At the AM05 level, Ba2ScTaO6 (I4/m, tetragonal) (fixed Sr2ScTaO6 cell) shows a calculated minimum vertical band gap of 3.053 eV. In experiments on unstrained Ba2ScTaO6 (Fm-3m), the band gap is 4.66 eV (powder, diffuse reflectance).
According to r2SCAN+SOC, AlIn3NP3 (Cm, monoclinic) (shear strain of +1.2% between the [100] and [010] directions) (remark: doubtful: the gap is so narrow that the bands may be crossed or inverted) has a calculated minimum vertical band gap of 0.101 eV.
According to HSE06, RbLi2Sb (R3m) has a calculated minimum vertical band gap of 0.940 eV.
At the r2SCAN0+SOC level, Na2KPO4 (I-42m) shows a calculated minimum vertical band gap of 7.489 eV.
At the HISS level, ordered Mg0.2Hg0.8S0.8Se0.2 (R3m, rhombohedral) (+1.6% biaxial strain parallel to (0001), zero out-of-plane strain) shows a calculated minimum vertical band gap of 1.136 eV, a strain energy of 5.730 meV atom⁻¹ and a half-trace of the in-plane stress tensor (compression negative) of 2.181 GPa.
According to evGW0@PBEsol, NaHf2N3 (P-3m1, trigonal) has a calculated minimum vertical band gap of 3.711 eV.
According to DD-RSH-CAM, ordered Mg2In0.5Ga0.5SbN4 (Pm, monoclinic) has a calculated minimum vertical band gap of 2.925 eV.
According to HSE06, ordered Ba0.5Sr0.5CuSF (P4mm, tetragonal) has a calculated minimum vertical band gap of 2.902 eV.